formula  space group  case  functional  result  measured
Zn2In2GaGe  P1  +1.6% (001) biaxial strain, out-of-plane dimension fixed  r2SCAN meta-GGA  DOS within ~0.2 eV of EF 0.322 states/eV per atom; strain-induced change in total energy 4.135 meV per atom; half-trace of the in-plane stress tensor (compression negative) 2.007 GPa  -
WMoO6  R3m  biaxial ε∥ = -0.5%, (0001) plane  mTASK  electron band mass 0.84 m0  -
RbCuInF6  P312  -  HLE17  maximum spin magnetic moment on a single atom 0.713 μ_B  -
Al3SbO7  R3m  -  MACE-MPA-0 (machine-learned potential)  incompressibility 131 GPa  -
CuIn2BiSe2  I-4m2  -  HSE06 hybrid DFT  ΔHf -0.34 eV per atom  -
MgIn2SiN4  I-42m  -  SevenNet-0 (machine-learned potential)  incompressibility 137 GPa  -
O3-NaCoO2  -  +1% [1-100] uniaxial strain, lateral dimensions fixed  DFT (PBEsol)  average nearest-neighbor distance 2.026 Å; shortest center-to-vertex distance in the Co coordination polyhedron 1.928 Å; longest center-to-vertex distance in the Co coordination polyhedron 1.936 Å  -
CePdIn2  Cmcm  -  DFT (PBEsol)  net magnetization 0.14 Bohr magnetons per atom  saturation moment per atom 0.4 μB (powder, 4.2 K, Faraday balance)
HfRh5  Cmmm  P = 8 GPa  r2SCAN meta-GGA  volume 14.2 Å3/atom  -
Yb2O2Te  P-3m1  P = 3 GPa  PET-OMat-S (machine-learned potential)  volume 17.7 Å3/atom  -
ScCr2Ge2  I4/mmm  biaxial ε∥ = -1.5%, (001) plane  optB88-vdW  DOS within ~0.2 eV of EF 0.548 states/eV per atom; maximum spin magnetic moment on a single atom 2.045 μ_B; strain-induced change in total energy 3.916 meV per atom; half-trace of the in-plane stress tensor (compression negative) -2.519 GPa  -
Ni2Co4Al3  P-3m1  cell parameters taken from Ti2Co4Al3  DFT (PBEsol)  net magnetization 0.54 Bohr magnetons per atom  -